DFT results

- KPb2Cl5 (space group I4/mcm): r2SCAN+rVV10 volume 26.8 Å³ per atom; vs expt.: KPb2Cl5 (P21/c): volume 27.44 Å³/atom (diffraction)
- TiTeSe (space group P3m1): optB86b-vdW volume 24.7 Å³ per atom
- LaInI (space group P-3m1): vdW-DF-cx volume 35.6 Å³ per atom
- RaAuBi (space group P-6m2): r2SCAN meta-GGA volume 35.2 Å³ per atom
- Ra3LaCoO6 (space group R-3c): r2SCAN meta-GGA volume 17.4 Å³ per atom
- Pd4InAl3 (space group P21): r2SCAN meta-GGA volume 15.3 Å³ per atom
- vacancy-ordered double perovskite Cs2ZrCl6: r2SCAN+rVV10 volume 30.5 Å³ per atom; vs expt.: volume 31.31 Å³/atom (diffraction)
- BaLa4Sb2 (space group P4/mmm): GGA-PBE volume 37.1 Å³ per atom
- RuP (space group Pnma): GGA-PBE volume 13.6 Å³ per atom
- UB2O6 (space group C2/c): r2SCAN+rVV10 volume 12.4 Å³ per atom; vs expt.: volume 12.85 Å³/atom (diffraction)
- BaIr3B2 (space group P6/mmm): GGA-PBE volume 14.4 Å³ per atom
- RhBi2 (space group P21/c): r2SCAN meta-GGA volume 24.8 Å³ per atom; vs expt.: volume 24.14 Å³/atom (diffraction)
- TiPt3 (space group P6_3/mmc): r2SCAN meta-GGA volume 15.1 Å³ per atom; vs expt.: TiPt3 (P-3m1): volume 14.61 Å³/atom (diffraction)
- AcCuPb (space group P6_3/mmc): r2SCAN meta-GGA volume 28.2 Å³ per atom
- Bi2CoAlO6 (space group R3): r2SCAN+U volume 11.1 Å³ per atom
- YNiRuGe2 (space group I-4m2): r2SCAN meta-GGA volume 16.7 Å³ per atom
- NaCuO2 (space group C2/m): r2SCAN meta-GGA volume 11.4 Å³ per atom; vs expt.: volume 11.44 Å³/atom (diffraction)
- Ce3InN (space group Pm-3m): GGA-PBE volume 24.0 Å³ per atom
- Ba3Lu2O5Se (space group P4/mmm): r2SCAN meta-GGA volume 19.6 Å³ per atom
- Ac2CuSiH3 (space group R3m): r2SCAN meta-GGA volume 18.1 Å³ per atom
- TiOF (space group P2_1/c): r2SCAN+D4 volume 11.4 Å³ per atom
- Hf2CuAl5 (space group P4/mmm): r2SCAN meta-GGA volume 16.2 Å³ per atom
- YPt (space group Pm-3m): GGA-PBE volume 21.4 Å³ per atom
- MnGa4 (space group Im-3m), without spin polarization: r2SCAN meta-GGA volume 16.9 Å³ per atom